Computed values

rhombohedral Ga$_{12}$HgCs$_4$Sb$_6$P$_4$ (space group #148) / r²SCAN / phononic thermal conductivity κ$_{ph}$ parallel to the crystallographic a axis at 300 K from the BTE at the r2SCAN level 1.28 W/m·K / b-axis κ$_l$ at T = 300 K obtained by solving the BTE with the r²SCAN functional 1.28 W/m·K / lattice contribution to the c-axis thermal conductivity at 300 K from Boltzmann transport theory at the r2SCAN level 1.35 W/m·K / phonon MFP at 50% of cumulative κ$_L$ at 300 K from the Boltzmann transport equation with r2SCAN 101.4 nm / average LTC at 300 K excluding isotope scattering, from r2SCAN Boltzmann transport calculations 1.31 W/m·K / 4-phonon to total scattering rate ratio for heat-carrying modes (phonon BTE, r2SCAN, 300 K) 7.0 %
tetragonal ZnSb$_2$ (zinc antimonide) (space group #141) / r²SCAN (remark: without scattering by electrons; metallic, and in good metals electrons carry most of the heat; the lattice part leaves out scattering by electrons, so may be too high) / phononic thermal conductivity κ$_{ph}$ parallel to the crystallographic a axis at 300 K from the BTE at the r2SCAN level 15.53 W/m·K / b-axis κ$_l$ at T = 300 K obtained by solving the BTE with the r²SCAN functional 15.53 W/m·K / lattice contribution to the c-axis thermal conductivity at 300 K from Boltzmann transport theory at the r2SCAN level 9.62 W/m·K / average LTC at 300 K excluding isotope scattering, from r2SCAN Boltzmann transport calculations 13.82 W/m·K / κ$_L$ along the highest-κ direction at 300 K (r2SCAN, BTE) 15.53 W/m·K
Rb4KTlCd2Ga2Se8 (space group Pc) / r²SCAN / phononic thermal conductivity κ$_{ph}$ parallel to the crystallographic a axis at 300 K from the BTE at the r2SCAN level 0.32 W/m·K / b-axis κ$_l$ at T = 300 K obtained by solving the BTE with the r²SCAN functional 0.21 W/m·K / lattice contribution to the c-axis thermal conductivity at 300 K from Boltzmann transport theory at the r2SCAN level 0.25 W/m·K / phonon MFP at 50% of cumulative κ$_L$ at 300 K from the Boltzmann transport equation with r2SCAN 4.8 nm / average LTC at 300 K excluding isotope scattering, from r2SCAN Boltzmann transport calculations 0.26 W/m·K / 4-phonon to total scattering rate ratio for heat-carrying modes (phonon BTE, r2SCAN, 300 K) 17.4 %
Li4VO4F (space group Cc) / r²SCAN / phononic thermal conductivity κ$_{ph}$ parallel to the crystallographic a axis at 300 K from the BTE at the r2SCAN level 6.61 W/m·K / b-axis κ$_l$ at T = 300 K obtained by solving the BTE with the r²SCAN functional 6.70 W/m·K / lattice contribution to the c-axis thermal conductivity at 300 K from Boltzmann transport theory at the r2SCAN level 5.22 W/m·K / phonon MFP at 50% of cumulative κ$_L$ at 300 K from the Boltzmann transport equation with r2SCAN 38.3 nm / average LTC at 300 K excluding isotope scattering, from r2SCAN Boltzmann transport calculations 6.20 W/m·K / 4-phonon to total scattering rate ratio for heat-carrying modes (phonon BTE, r2SCAN, 300 K) 8.0 %
Rb4Pt3S5 (space group Fmmm) / r²SCAN / phononic thermal conductivity κ$_{ph}$ parallel to the crystallographic a axis at 300 K from the BTE at the r2SCAN level 0.95 W/m·K / b-axis κ$_l$ at T = 300 K obtained by solving the BTE with the r²SCAN functional 1.61 W/m·K / lattice contribution to the c-axis thermal conductivity at 300 K from Boltzmann transport theory at the r2SCAN level 0.54 W/m·K / phonon MFP at 50% of cumulative κ$_L$ at 300 K from the Boltzmann transport equation with r2SCAN 9.9 nm / average LTC at 300 K excluding isotope scattering, from r2SCAN Boltzmann transport calculations 1.04 W/m·K / 4-phonon to total scattering rate ratio for heat-carrying modes (phonon BTE, r2SCAN, 300 K) 13.9 %
orthorhombic RbBaSb (rubidium barium antimonide) (space group #62) / r²SCAN / phononic thermal conductivity κ$_{ph}$ parallel to the crystallographic a axis at 300 K from the BTE at the r2SCAN level 0.56 W/m·K / b-axis κ$_l$ at T = 300 K obtained by solving the BTE with the r²SCAN functional 0.59 W/m·K / lattice contribution to the c-axis thermal conductivity at 300 K from Boltzmann transport theory at the r2SCAN level 0.59 W/m·K / phonon MFP at 50% of cumulative κ$_L$ at 300 K from the Boltzmann transport equation with r2SCAN 3.8 nm / average LTC at 300 K excluding isotope scattering, from r2SCAN Boltzmann transport calculations 0.58 W/m·K / 4-phonon to total scattering rate ratio for heat-carrying modes (phonon BTE, r2SCAN, 300 K) 16.0 %
Sn$_2$La$_2$O$_7$ pyrochlore / r²SCAN / phononic thermal conductivity κ$_{ph}$ parallel to the crystallographic a axis at 300 K from the BTE at the r2SCAN level 7.41 W/m·K / b-axis κ$_l$ at T = 300 K obtained by solving the BTE with the r²SCAN functional 7.41 W/m·K / lattice contribution to the c-axis thermal conductivity at 300 K from Boltzmann transport theory at the r2SCAN level 7.41 W/m·K / phonon MFP at 50% of cumulative κ$_L$ at 300 K from the Boltzmann transport equation with r2SCAN 125.2 nm / average LTC at 300 K excluding isotope scattering, from r2SCAN Boltzmann transport calculations 7.43 W/m·K / 4-phonon to total scattering rate ratio for heat-carrying modes (phonon BTE, r2SCAN, 300 K) 5.6 %
monoclinic PtNiS$_2$Cl$_2$ (space group #10) / r2SCAN+rVV10 (remark: without scattering by spins) / phononic thermal conductivity κ$_{ph}$ parallel to the crystallographic a axis at 300 K from the BTE at the r2SCAN level 20.00 W/m·K / b-axis κ$_l$ at T = 300 K obtained by solving the BTE with the r²SCAN functional 24.05 W/m·K / lattice contribution to the c-axis thermal conductivity at 300 K from Boltzmann transport theory at the r2SCAN level 1.18 W/m·K / average LTC at 300 K excluding isotope scattering, from r2SCAN Boltzmann transport calculations 15.37 W/m·K / maximum over directions of the lattice thermal conductivity (LTC) at 300 K using r²SCAN with a dispersion correction 24.1 W/m·K
orthorhombic Rb$_7$NbBi$_2$Sb$_2$ (rubidium niobium bismuth antimonide) (space group #31) / r2SCAN+rVV10 / phononic thermal conductivity κ$_{ph}$ parallel to the crystallographic a axis at 300 K from the BTE at the r2SCAN level 0.26 W/m·K / b-axis κ$_l$ at T = 300 K obtained by solving the BTE with the r²SCAN functional 0.27 W/m·K / lattice contribution to the c-axis thermal conductivity at 300 K from Boltzmann transport theory at the r2SCAN level 0.31 W/m·K / phonon MFP at 50% of cumulative κ$_L$ at 300 K from the Boltzmann transport equation with r2SCAN 10.5 nm / average LTC at 300 K excluding isotope scattering, from r2SCAN Boltzmann transport calculations 0.28 W/m·K / 4-phonon to total scattering rate ratio for heat-carrying modes (phonon BTE, r2SCAN, 300 K) 13.3 %
orthorhombic B$_2$AsP (space group #33) / r²SCAN / phononic thermal conductivity κ$_{ph}$ parallel to the crystallographic a axis at 300 K from the BTE at the r2SCAN level 215.26 W/m·K / b-axis κ$_l$ at T = 300 K obtained by solving the BTE with the r²SCAN functional 223.84 W/m·K / lattice contribution to the c-axis thermal conductivity at 300 K from Boltzmann transport theory at the r2SCAN level 202.94 W/m·K / phonon MFP at 50% of cumulative κ$_L$ at 300 K from the Boltzmann transport equation with r2SCAN 694.8 nm / average LTC at 300 K excluding isotope scattering, from r2SCAN Boltzmann transport calculations 222.36 W/m·K / 4-phonon to total scattering rate ratio for heat-carrying modes (phonon BTE, r2SCAN, 300 K) 3.0 %
orthorhombic NaMgH$_3$ (sodium magnesium hydride) (space group #62) / r²SCAN / phononic thermal conductivity κ$_{ph}$ parallel to the crystallographic a axis at 300 K from the BTE at the r2SCAN level 6.33 W/m·K / b-axis κ$_l$ at T = 300 K obtained by solving the BTE with the r²SCAN functional 6.27 W/m·K / lattice contribution to the c-axis thermal conductivity at 300 K from Boltzmann transport theory at the r2SCAN level 5.64 W/m·K / phonon MFP at 50% of cumulative κ$_L$ at 300 K from the Boltzmann transport equation with r2SCAN 43.5 nm / average LTC at 300 K excluding isotope scattering, from r2SCAN Boltzmann transport calculations 6.21 W/m·K / 4-phonon to total scattering rate ratio for heat-carrying modes (phonon BTE, r2SCAN, 300 K) 12.0 %
27R-SiC / r²SCAN / phononic thermal conductivity κ$_{ph}$ parallel to the crystallographic a axis at 300 K from the BTE at the r2SCAN level 398.86 W/m·K / b-axis κ$_l$ at T = 300 K obtained by solving the BTE with the r²SCAN functional 398.86 W/m·K / lattice contribution to the c-axis thermal conductivity at 300 K from Boltzmann transport theory at the r2SCAN level 302.85 W/m·K / phonon MFP at 50% of cumulative κ$_L$ at 300 K from the Boltzmann transport equation with r2SCAN 658.3 nm / average LTC at 300 K excluding isotope scattering, from r2SCAN Boltzmann transport calculations 413.94 W/m·K / 4-phonon to total scattering rate ratio for heat-carrying modes (phonon BTE, r2SCAN, 300 K) 1.2 %; vs lab value: SiC (6H, P63mc): thermal conductivity 490 W/(m K) (single crystal, in the basal plane, 300 K, high purity), thermal conductivity 273 W/(m K) (single crystal, along c, 300 K, semi-insulating)
triclinic Cs$_4$BiSb$_3$ (cesium bismuth antimonide) (space group #2) / r²SCAN / phononic thermal conductivity κ$_{ph}$ parallel to the crystallographic a axis at 300 K from the BTE at the r2SCAN level 0.29 W/m·K / b-axis κ$_l$ at T = 300 K obtained by solving the BTE with the r²SCAN functional 0.44 W/m·K / lattice contribution to the c-axis thermal conductivity at 300 K from Boltzmann transport theory at the r2SCAN level 0.32 W/m·K / phonon MFP at 50% of cumulative κ$_L$ at 300 K from the Boltzmann transport equation with r2SCAN 11.4 nm / average LTC at 300 K excluding isotope scattering, from r2SCAN Boltzmann transport calculations 0.34 W/m·K / 4-phonon to total scattering rate ratio for heat-carrying modes (phonon BTE, r2SCAN, 300 K) 11.0 %
tetragonal MgAg$_2$GeTe$_4$ (space group #82) / r²SCAN / phononic thermal conductivity κ$_{ph}$ parallel to the crystallographic a axis at 300 K from the BTE at the r2SCAN level 1.04 W/m·K / b-axis κ$_l$ at T = 300 K obtained by solving the BTE with the r²SCAN functional 1.04 W/m·K / lattice contribution to the c-axis thermal conductivity at 300 K from Boltzmann transport theory at the r2SCAN level 1.03 W/m·K / phonon MFP at 50% of cumulative κ$_L$ at 300 K from the Boltzmann transport equation with r2SCAN 51.5 nm / average LTC at 300 K excluding isotope scattering, from r2SCAN Boltzmann transport calculations 1.04 W/m·K / 4-phonon to total scattering rate ratio for heat-carrying modes (phonon BTE, r2SCAN, 300 K) 24.6 %
W3MoS8 (space group P-6m2) / r2SCAN+rVV10 / phononic thermal conductivity κ$_{ph}$ parallel to the crystallographic a axis at 300 K from the BTE at the r2SCAN level 184.19 W/m·K / b-axis κ$_l$ at T = 300 K obtained by solving the BTE with the r²SCAN functional 184.19 W/m·K / lattice contribution to the c-axis thermal conductivity at 300 K from Boltzmann transport theory at the r2SCAN level 1.75 W/m·K / phonon MFP at 50% of cumulative κ$_L$ at 300 K from the Boltzmann transport equation with r2SCAN 370.3 nm / average LTC at 300 K excluding isotope scattering, from r2SCAN Boltzmann transport calculations 164.50 W/m·K / 4-phonon to total scattering rate ratio for heat-carrying modes (phonon BTE, r2SCAN, 300 K) 4.0 %
2H-WSe$_2$ / r2SCAN+rVV10 / phononic thermal conductivity κ$_{ph}$ parallel to the crystallographic a axis at 300 K from the BTE at the r2SCAN level 57.50 W/m·K / b-axis κ$_l$ at T = 300 K obtained by solving the BTE with the r²SCAN functional 57.50 W/m·K / lattice contribution to the c-axis thermal conductivity at 300 K from Boltzmann transport theory at the r2SCAN level 2.72 W/m·K / phonon MFP at 50% of cumulative κ$_L$ at 300 K from the Boltzmann transport equation with r2SCAN 151.0 nm / average LTC at 300 K excluding isotope scattering, from r2SCAN Boltzmann transport calculations 42.24 W/m·K / 4-phonon to total scattering rate ratio for heat-carrying modes (phonon BTE, r2SCAN, 300 K) 2.0 %; vs lab value: thermal conductivity 40 W/(m K) (in the basal plane, 295 K, time-domain thermoreflectance), thermal conductivity 2 W/(m K) (along c, bulk)
alpha-TiNBr (space group #59) / r2SCAN+rVV10 / phononic thermal conductivity κ$_{ph}$ parallel to the crystallographic a axis at 300 K from the BTE at the r2SCAN level 17.57 W/m·K / b-axis κ$_l$ at T = 300 K obtained by solving the BTE with the r²SCAN functional 11.47 W/m·K / lattice contribution to the c-axis thermal conductivity at 300 K from Boltzmann transport theory at the r2SCAN level 1.21 W/m·K / phonon MFP at 50% of cumulative κ$_L$ at 300 K from the Boltzmann transport equation with r2SCAN 32.0 nm / average LTC at 300 K excluding isotope scattering, from r2SCAN Boltzmann transport calculations 10.22 W/m·K / 4-phonon to total scattering rate ratio for heat-carrying modes (phonon BTE, r2SCAN, 300 K) 13.0 %
monoclinic HgCu$_2$GeTeS$_3$ (space group #8) / r²SCAN / phononic thermal conductivity κ$_{ph}$ parallel to the crystallographic a axis at 300 K from the BTE at the r2SCAN level 1.44 W/m·K / b-axis κ$_l$ at T = 300 K obtained by solving the BTE with the r²SCAN functional 1.44 W/m·K / lattice contribution to the c-axis thermal conductivity at 300 K from Boltzmann transport theory at the r2SCAN level 1.23 W/m·K / phonon MFP at 50% of cumulative κ$_L$ at 300 K from the Boltzmann transport equation with r2SCAN 56.7 nm / average LTC at 300 K excluding isotope scattering, from r2SCAN Boltzmann transport calculations 1.32 W/m·K / 4-phonon to total scattering rate ratio for heat-carrying modes (phonon BTE, r2SCAN, 300 K) 23.6 %
SrZrTeO6 (space group P312) / r²SCAN / phononic thermal conductivity κ$_{ph}$ parallel to the crystallographic a axis at 300 K from the BTE at the r2SCAN level 6.03 W/m·K / b-axis κ$_l$ at T = 300 K obtained by solving the BTE with the r²SCAN functional 6.03 W/m·K / lattice contribution to the c-axis thermal conductivity at 300 K from Boltzmann transport theory at the r2SCAN level 3.41 W/m·K / phonon MFP at 50% of cumulative κ$_L$ at 300 K from the Boltzmann transport equation with r2SCAN 24.4 nm / average LTC at 300 K excluding isotope scattering, from r2SCAN Boltzmann transport calculations 5.21 W/m·K / 4-phonon to total scattering rate ratio for heat-carrying modes (phonon BTE, r2SCAN, 300 K) 5.7 %
4H-GaN (space group P63mc) / r²SCAN / phononic thermal conductivity κ$_{ph}$ parallel to the crystallographic a axis at 300 K from the BTE at the r2SCAN level 183.60 W/m·K / b-axis κ$_l$ at T = 300 K obtained by solving the BTE with the r²SCAN functional 183.60 W/m·K / lattice contribution to the c-axis thermal conductivity at 300 K from Boltzmann transport theory at the r2SCAN level 158.30 W/m·K / phonon MFP at 50% of cumulative κ$_L$ at 300 K from the Boltzmann transport equation with r2SCAN 287.0 nm / average LTC at 300 K excluding isotope scattering, from r2SCAN Boltzmann transport calculations 242.00 W/m·K / 4-phonon to total scattering rate ratio for heat-carrying modes (phonon BTE, r2SCAN, 300 K) 5.0 %; vs lab value: GaN (wurtzite, P63mc): thermal conductivity 215 W/(m K) (in the basal plane, low defect density, natural isotopes), thermal conductivity 225 W/(m K) (along c, low defect density, natural isotopes)
tetragonal Al$_4$CON$_2$ (space group #121) / r²SCAN / phononic thermal conductivity κ$_{ph}$ parallel to the crystallographic a axis at 300 K from the BTE at the r2SCAN level 88.34 W/m·K / b-axis κ$_l$ at T = 300 K obtained by solving the BTE with the r²SCAN functional 88.34 W/m·K / lattice contribution to the c-axis thermal conductivity at 300 K from Boltzmann transport theory at the r2SCAN level 88.99 W/m·K / phonon MFP at 50% of cumulative κ$_L$ at 300 K from the Boltzmann transport equation with r2SCAN 72.2 nm / average LTC at 300 K excluding isotope scattering, from r2SCAN Boltzmann transport calculations 88.67 W/m·K / 4-phonon to total scattering rate ratio for heat-carrying modes (phonon BTE, r2SCAN, 300 K) 4.1 %
monoclinic ZnGaSnAs$_3$ (zinc gallium tin arsenide) (space group #4) / r2SCAN+rVV10 / phononic thermal conductivity κ$_{ph}$ parallel to the crystallographic a axis at 300 K from the BTE at the r2SCAN level 16.55 W/m·K / b-axis κ$_l$ at T = 300 K obtained by solving the BTE with the r²SCAN functional 17.00 W/m·K / lattice contribution to the c-axis thermal conductivity at 300 K from Boltzmann transport theory at the r2SCAN level 16.71 W/m·K / phonon MFP at 50% of cumulative κ$_L$ at 300 K from the Boltzmann transport equation with r2SCAN 289.5 nm / average LTC at 300 K excluding isotope scattering, from r2SCAN Boltzmann transport calculations 16.85 W/m·K / 4-phonon to total scattering rate ratio for heat-carrying modes (phonon BTE, r2SCAN, 300 K) 9.0 %
Pt6AsS11 (space group P2/m) / r²SCAN (remark: without scattering by electrons) / phononic thermal conductivity κ$_{ph}$ parallel to the crystallographic a axis at 300 K from the BTE at the r2SCAN level 33.40 W/m·K / b-axis κ$_l$ at T = 300 K obtained by solving the BTE with the r²SCAN functional 85.82 W/m·K / lattice contribution to the c-axis thermal conductivity at 300 K from Boltzmann transport theory at the r2SCAN level 8.48 W/m·K / average LTC at 300 K excluding isotope scattering, from r2SCAN Boltzmann transport calculations 44.71 W/m·K / κ$_L$ along the highest-κ direction at 300 K (r2SCAN, BTE) 85.82 W/m·K
MnTe (space group F-43m) / r2SCAN+rVV10 (remark: without scattering by spins) / phononic thermal conductivity κ$_{ph}$ parallel to the crystallographic a axis at 300 K from the BTE at the r2SCAN level 9.37 W/m·K / b-axis κ$_l$ at T = 300 K obtained by solving the BTE with the r²SCAN functional 9.37 W/m·K / lattice contribution to the c-axis thermal conductivity at 300 K from Boltzmann transport theory at the r2SCAN level 9.37 W/m·K / average LTC at 300 K excluding isotope scattering, from r2SCAN Boltzmann transport calculations 9.61 W/m·K / κ$_L$ along the highest-κ direction at 300 K (r2SCAN, BTE) 9.37 W/m·K; vs lab value: MnTe (P63/mmc): thermal conductivity 0.013 W/(cm K) (298 K, stoichiometric)
orthorhombic FeSi$_2$ (iron silicide) (space group #64) / r²SCAN / phononic thermal conductivity κ$_{ph}$ parallel to the crystallographic a axis at 300 K from the BTE at the r2SCAN level 26.59 W/m·K / b-axis κ$_l$ at T = 300 K obtained by solving the BTE with the r²SCAN functional 26.92 W/m·K / lattice contribution to the c-axis thermal conductivity at 300 K from Boltzmann transport theory at the r2SCAN level 27.23 W/m·K / phonon MFP at 50% of cumulative κ$_L$ at 300 K from the Boltzmann transport equation with r2SCAN 53.9 nm / average LTC at 300 K excluding isotope scattering, from r2SCAN Boltzmann transport calculations 27.83 W/m·K / 4-phonon to total scattering rate ratio for heat-carrying modes (phonon BTE, r2SCAN, 300 K) 3.0 %; vs lab value: thermal conductivity 12 W/(m K) (thermoelectric material), thermal conductivity 11.5 W/(m K) (293 K)
monoclinic LuYO$_4$ (space group #8) / r²SCAN / phononic thermal conductivity κ$_{ph}$ parallel to the crystallographic a axis at 300 K from the BTE at the r2SCAN level 17.85 W/m·K / b-axis κ$_l$ at T = 300 K obtained by solving the BTE with the r²SCAN functional 16.75 W/m·K / lattice contribution to the c-axis thermal conductivity at 300 K from Boltzmann transport theory at the r2SCAN level 12.53 W/m·K / phonon MFP at 50% of cumulative κ$_L$ at 300 K from the Boltzmann transport equation with r2SCAN 55.5 nm / average LTC at 300 K excluding isotope scattering, from r2SCAN Boltzmann transport calculations 15.72 W/m·K / 4-phonon to total scattering rate ratio for heat-carrying modes (phonon BTE, r2SCAN, 300 K) 2.7 %
orthorhombic VS (vanadium sulfide) (space group #63) / r2SCAN+rVV10 (remark: without scattering by spins) / phononic thermal conductivity κ$_{ph}$ parallel to the crystallographic a axis at 300 K from the BTE at the r2SCAN level 14.15 W/m·K / b-axis κ$_l$ at T = 300 K obtained by solving the BTE with the r²SCAN functional 9.74 W/m·K / lattice contribution to the c-axis thermal conductivity at 300 K from Boltzmann transport theory at the r2SCAN level 12.57 W/m·K / average LTC at 300 K excluding isotope scattering, from r2SCAN Boltzmann transport calculations 12.20 W/m·K / κ$_L$ along the highest-κ direction at 300 K (r2SCAN, BTE) 14.15 W/m·K
cubic Zn$_4$TeSe$_3$ (space group #215) / r2SCAN+rVV10 / phononic thermal conductivity κ$_{ph}$ parallel to the crystallographic a axis at 300 K from the BTE at the r2SCAN level 13.91 W/m·K / b-axis κ$_l$ at T = 300 K obtained by solving the BTE with the r²SCAN functional 13.91 W/m·K / lattice contribution to the c-axis thermal conductivity at 300 K from Boltzmann transport theory at the r2SCAN level 13.91 W/m·K / phonon MFP at 50% of cumulative κ$_L$ at 300 K from the Boltzmann transport equation with r2SCAN 171.1 nm / average LTC at 300 K excluding isotope scattering, from r2SCAN Boltzmann transport calculations 14.47 W/m·K / 4-phonon to total scattering rate ratio for heat-carrying modes (phonon BTE, r2SCAN, 300 K) 16.8 %
orthorhombic LiBe$_2$GaSe$_4$ (lithium beryllium gallium selenide) (space group #31) / r2SCAN+rVV10 / phononic thermal conductivity κ$_{ph}$ parallel to the crystallographic a axis at 300 K from the BTE at the r2SCAN level 14.68 W/m·K / b-axis κ$_l$ at T = 300 K obtained by solving the BTE with the r²SCAN functional 13.73 W/m·K / lattice contribution to the c-axis thermal conductivity at 300 K from Boltzmann transport theory at the r2SCAN level 15.82 W/m·K / phonon MFP at 50% of cumulative κ$_L$ at 300 K from the Boltzmann transport equation with r2SCAN 148.4 nm / average LTC at 300 K excluding isotope scattering, from r2SCAN Boltzmann transport calculations 15.75 W/m·K / 4-phonon to total scattering rate ratio for heat-carrying modes (phonon BTE, r2SCAN, 300 K) 6.1 %
tetragonal SnBe$_2$GeP$_4$ (space group #121) / r²SCAN / phononic thermal conductivity κ$_{ph}$ parallel to the crystallographic a axis at 300 K from the BTE at the r2SCAN level 48.21 W/m·K / b-axis κ$_l$ at T = 300 K obtained by solving the BTE with the r²SCAN functional 48.21 W/m·K / lattice contribution to the c-axis thermal conductivity at 300 K from Boltzmann transport theory at the r2SCAN level 29.62 W/m·K / phonon MFP at 50% of cumulative κ$_L$ at 300 K from the Boltzmann transport equation with r2SCAN 267.3 nm / average LTC at 300 K excluding isotope scattering, from r2SCAN Boltzmann transport calculations 49.30 W/m·K / 4-phonon to total scattering rate ratio for heat-carrying modes (phonon BTE, r2SCAN, 300 K) 4.7 %
monoclinic ScO$_2$ (scandium oxide) (space group #12) / r²SCAN / phononic thermal conductivity κ$_{ph}$ parallel to the crystallographic a axis at 300 K from the BTE at the r2SCAN level 26.32 W/m·K / b-axis κ$_l$ at T = 300 K obtained by solving the BTE with the r²SCAN functional 24.51 W/m·K / lattice contribution to the c-axis thermal conductivity at 300 K from Boltzmann transport theory at the r2SCAN level 22.38 W/m·K / phonon MFP at 50% of cumulative κ$_L$ at 300 K from the Boltzmann transport equation with r2SCAN 27.0 nm / average LTC at 300 K excluding isotope scattering, from r2SCAN Boltzmann transport calculations 24.42 W/m·K / 4-phonon to total scattering rate ratio for heat-carrying modes (phonon BTE, r2SCAN, 300 K) 3.8 %
chalcopyrite CuGaS2 (space group I-42d) / r²SCAN / phononic thermal conductivity κ$_{ph}$ parallel to the crystallographic a axis at 300 K from the BTE at the r2SCAN level 10.58 W/m·K / b-axis κ$_l$ at T = 300 K obtained by solving the BTE with the r²SCAN functional 10.58 W/m·K / lattice contribution to the c-axis thermal conductivity at 300 K from Boltzmann transport theory at the r2SCAN level 12.04 W/m·K / phonon MFP at 50% of cumulative κ$_L$ at 300 K from the Boltzmann transport equation with r2SCAN 217.7 nm / average LTC at 300 K excluding isotope scattering, from r2SCAN Boltzmann transport calculations 11.14 W/m·K / 4-phonon to total scattering rate ratio for heat-carrying modes (phonon BTE, r2SCAN, 300 K) 13.7 %; vs lab value: thermal conductivity 9.3 W/(m K) (295 K)